Cu4O(PO4)2 (P-1): theory against experiment

Volume. Experiment gives 11.21 Å³/atom (diffraction) and 11.25 Å³/atom (diffraction). Calculations give 11.28 Å³/atom with r2SCAN+U and 11.28 Å³/atom with r²SCAN.